1. Cd$_{3}$SbBr$_{2}$Cl in Pm, No. 6: HSE06 calculated direct gap E$_{g}$,dir 1.387 eV
2. Mg3HgTe4 in P-43m, +3% uniaxial strain along [001]: DD-RSH-CAM calculated direct gap E$_{g}$,dir 2.254 eV
3. Sn$_{3}$SeS$_{5}$ in P3m1, No. 156, -0.75% (0001) biaxial strain: GW (G0W0@HSE06) calculated direct gap E$_{g}$,dir 2.459 eV
4. SnSi7 in Amm2, +2.25% uniaxial strain along [001], other dimensions held: HSE06 calculated direct gap E$_{g}$,dir 0.985 eV
5. Cd$_{5}$S$_{4}$Se in R3m, No. 160, at a pressure of 6 GPa: HSE06 calculated direct gap E$_{g}$,dir 1.872 eV
6. CdZnSeTe in P3m1, -4.5% biaxial strain in the (0001) plane: HSE06 calculated direct gap E$_{g}$,dir 0.808 eV, strain energy per atom 34.23 meV per atom, average in-plane stress (tensile positive) -4.432 GPa
7. SrCdOSe in P63mc: r²SCAN calculated direct gap E$_{g}$,dir 1.966 eV
8. rock-salt CsF: GW (G0W0@PBE) calculated direct gap E$_{g}$,dir 8.614 eV
9. LiIrTe2 in P63/mmc: HSE06 calculated direct gap E$_{g}$,dir 1.292 eV
10. LuAu$_{2}$GaS$_{4}$ in I-4, No. 82: HSE06 calculated direct gap E$_{g}$,dir 1.820 eV
11. IBrCl$_{2}$ in P-1, No. 2, at a pressure of 8 GPa: DD-r2SCANH calculated direct gap E$_{g}$,dir 2.512 eV
12. TaOCl$_{2}$Br in C2/m, No. 12: DD-RSH-CAM calculated direct gap E$_{g}$,dir 4.870 eV
13. KHg$_{2}$InSe$_{4}$ in I222, No. 23: sX-LDA calculated direct gap E$_{g}$,dir 1.713 eV
14. ScLiSSe in R3m: LAK calculated direct gap E$_{g}$,dir 2.679 eV
15. BN in Fmm2, No. 42, +5.4% shear, axes [001] and [010]: DD-PBE0 calculated direct gap E$_{g}$,dir 6.770 eV; vs experiment: BN (hexagonal (layered), P63/mmc): smallest direct gap = 6.42 eV (film, 300 K, photocurrent excitation spectroscopy)
16. InB3N3As in R3m: HISS+SOC (remark: doubtful) calculated direct gap E$_{g}$,dir 0.563 eV